We ran r²SCAN on the (110) facet of tetragonal BaInP (P4/nmm) (slab thickness = 9.6 Å) and found that its γ_surf is 0.31 J m⁻². We ran HISS on tetragonal SrRuPF (P4/nmm) and found that its average DOS within approximately ±0.2 eV of the Fermi level is 0.147 states/eV per atom. When the Cl_O defect (site 3 of 5) in monoclinic zinc molybdate (C2/m) (1/16 substitution) is calculated with HSE, the lattice parameter a is 11.53 Å, the lattice parameter b is 10.28 Å, the cell length c is 6.892 Å, the average nearest-neighbor distance at the doped site is 2.318 Å and the change in average atomic volume is 13.97 %. When the (11-20) facet of hexagonal VPdS2 (P-6m2) (slab thickness = 4.6 Å) is calculated with GGA-PBEsol, the WF is 4.76 eV. We ran optB88-vdW on BaAu4In6 (P-6m2) (remark: doubtful) and found that its average DOS within approximately ±0.4 eV of the Fermi level is 0.383 states/eV per atom. When Ti3Al (Pmmn) is calculated with r²SCAN, the formation energy from the elements is -0.30 eV atom⁻¹. Experiment gives Ti3Al (P63/mmc) a formation enthalpy of -96 kJ/mol. When a film with its surfaces parallel to the (001) planes of Sc3Ir2Ga4 (~14 Å thick, indexed on the ordered crystal's axes, outermost Ga replaced by Zn) is calculated with r²SCAN, the average DOS within approximately ±0.2 eV of the Fermi level is 0.596 states/eV per atom. When monoclinic ordered WSe0.25S1.75 (Cm) is calculated with GFN1-xTB (tight binding) (remark: doubtful: it includes the strain energy of another functional's geometry), the ΔE_mix vs. P63/mmc WSe2 and P63/mmc WS2 is -6.428 meV atom⁻¹. We ran SOGGA on the (100) facet of β-RbCrCl3 (slab thickness = 6.0 Å) (remark: not the ground state) and found that its total magnetic moment per atom is 0.80 Bohr magnetons per atom. When the (100) facet of orthorhombic TaMoSi (Pnma) (slab thickness = 10.2 Å) is calculated with optB86b-vdW, the WF is 3.83 eV. We ran AM05 on the I_Br defect in rhombohedral Sr2CuO2Br (R-3m) (1/4 substitution) (remark: doubtful: it includes the strain energy of another functional's geometry) and found that its substitution energy is 0.78 eV. We ran vdW-DF2 on the (001) facet of orthorhombic ZrMoGe (Pnma) (slab thickness = 4.1 Å) and found that its calculated E_gap is 0.00 eV. When the Bi_W defect (next to 1 S and 5 Se) in triclinic TaW3S3Se5 (P1) (1/6 substitution) is calculated with optB86b-vdW, the average DOS within approximately ±0.4 eV of the Fermi level is 0.457 states/eV per atom. We ran vdW-DF3-opt1 on a film with its surfaces parallel to the (001) planes of TaMoB (~8 Å thick, indexed on the ordered crystal's axes, outermost Mo replaced by Re) and found that its WF is 4.29 eV. When Ti2FeAl3 (P63/mmc) is calculated with PBEsol+DMFT, the largest lasting magnetic moment of any d shell in the paramagnetic regime is 0.557 μB, the maximum instantaneous local moment of a d shell is 1.833 μB and the mass enhancement m*/m is 1.384. When orthorhombic Cu2GeTeSe2 (Cmc21) is calculated with MACE-MPA-0 (machine-learned potential), the K_0 is 50 GPa.